Simulation summary

formula & symmetry & system & theory & result & experiment \\
\hline
Hf$_2$S$_2$SeTe & P3m1, No. 156 & point defect Sc$_{Hf}$ (3-fold site), 12.5% Sc substitution & r²SCAN+D3(BJ) & unit cell dimension a 3.724 Å; c 12.52 Å; ⟨d⟩ from the doped site to its 3 NNs 2.538 Å; change in average atomic volume -0.053 % & - \\
TaMoSe$_2$Te$_2$ & P3m1, No. 156 & - & r²SCAN+rVV10 & unit cell dimension a 3.501 Å; c 13.63 Å & - \\
PbSi5Ge6 & P3m1 & As substituting for Ge (site 2 of 6), 1 in 18 & PBE & unit cell dimension a 4.028 Å; c 20.20 Å; ⟨d⟩ from the doped site to its 4 NNs 2.488 Å; change in average atomic volume 0.172 % & - \\
WMo$_2$S$_3$Se$_3$ & Cm, No. 8 & - & r²SCAN+D3(BJ) & unit cell dimension a 12.88 Å; cell length b 3.240 Å; c 9.834 Å; calculated density 6.780 g/cm3; mean nearest-neighbour distance 2.437 Å; lattice angle β of the conventional cell 122.2 ° & - \\
wurtzite-derived magnesium germanium nitride & - & - & LDA & unit cell dimension a 5.460 Å; cell length b 6.565 Å; c 5.135 Å; calculated density 4.509 g/cm3; mean nearest-neighbour distance 1.899 Å; shortest nearest-neighbor distance 1.842 Å & a = 5.502, b = 6.625, c = 5.184 Å (293 K, powder XRD, on the paper's own axes), density 4.41 g/cm³ (X-ray density, X-ray powder diffraction) \\
BaSrScTaO$_6$ & F$\bar{4}$3m, No. 216 & point defect Pb$_{Sc}$, 1-in-4 replacement & PBEsol & unit cell dimension a 8.230 Å; ⟨d⟩ from the doped site to its 6 NNs 2.191 Å; change in average atomic volume 3.232 % & - \\
germanium-IV & - & point defect Sb$_{Ge}$, 6.25% Sb substitution & PBEsol & unit cell dimension a 7.030 Å; ⟨d⟩ from the doped site to its 4 NNs 2.690 Å; change in average atomic volume 3.572 % & - \\
Ga$_8$TeSe$_7$ & P3m1, No. 156 & - & PBE+D3(BJ) & unit cell dimension a 3.819 Å; c 32.02 Å & - \\
CdHgTe$_2$ & Cm, No. 8 & - & r2SCAN & unit cell dimension a 15.39 Å; cell length b 4.647 Å; c 13.12 Å & - \\
Cd$_5$S$_3$SeTe & R3m, No. 160 & - & PBEsol & unit cell dimension a 4.242 Å; c 52.17 Å & - \\
FeNiHf$_2$O$_6$ & R3, No. 146 & point defect Ga$_{Hf}$ (site 1 of 2), 25% Ga substitution & PBEsol & unit cell dimension a 5.188 Å; c 13.61 Å; ⟨d⟩ from the doped site to its 6 NNs 2.032 Å; change in average atomic volume -5.499 % & - \\
MgZnO2 & Pmmm & Li substituting for Mg (site 1 of 2), 1 in 12 & PBEsol & unit cell dimension a 3.003 Å; cell length b 4.223 Å; c 8.984 Å; ⟨d⟩ from the doped site to its 6 NNs 2.159 Å; change in average atomic volume -0.593 % & - \\
Li$_2$GaPTe & P4/mmm, No. 123 & - & PBE & unit cell dimension a 3.622 Å; c 7.802 Å & - \\
CdAg & P$\bar{6}$m2, No. 187 & - & PBEsol & unit cell dimension a 2.991 Å; c 4.706 Å; calculated density 10.03 g/cm3; mean nearest-neighbour distance 2.919 Å; shortest nearest-neighbor distance 2.919 Å & - \\
B20 NiSi & P213 & - & r2SCAN & unit cell dimension a 4.464 Å; calculated density 6.478 g/cm3; mean nearest-neighbour distance 2.333 Å; shortest nearest-neighbor distance 2.333 Å & NiSi (Pnma): density 5.92 g/cm³ \\
Fe$_3$Pt$_4$Ni$_5$ & Pmmm, No. 47 & point defect Zn$_{Pt}$ (site 1 of 2), 25% Zn substitution & r2SCAN & unit cell dimension a 3.693 Å; cell length b 3.641 Å; c 11.15 Å; ⟨d⟩ from the doped site to its 12 NNs 2.604 Å; change in average atomic volume -1.638 % & - \\